Calculated properties

Formula, Symmetry, System, Method, Cell volume per atom [Å³/atom], measured
tetragonal AgBaAsS4, No. 82, -, r2SCAN, 30, -
ZrTa2C3, I4/mmm, -, PBEsol, 11, -
rhombohedral SrCs2Se2O8, No. 166, -, SevenNet-l3i5 (machine-learned potential), 19, -
double perovskite La2MgGeO6, -, ε_biax = -1% in the (0001) plane, MACE-MPA-0 (machine-learned potential), 12, -
HfZrTa4Mo2C6, Pm, -, HSE06, 12, -
rhombohedral Co9WTa2, No. 160, ε_biax = +1% in the (10-10) plane, r2SCAN, 12, -
rhombohedral Al5Mo, No. 155, -, PBEsol, 15, Al5Mo (R-3c): volume = 15.47 Å³/atom (diffraction)
trigonal CuPd2Ir3, No. 164, at 3 GPa, mBEEF, 13, -
RuCuCo2Al4, I4/mmm, -, PET-OMat-S (machine-learned potential), 12, -
Ag3PS4, Pmn21, -, PET-OMAD-S (machine-learned potential), 20, volume = 21.32 Å³/atom (diffraction)
monoclinic PbAs, No. 12, -, rev-vdW-DF2, 30, -
tetragonal Ta2PdO6, No. 136, -, SevenNet-0 (machine-learned potential), 12, -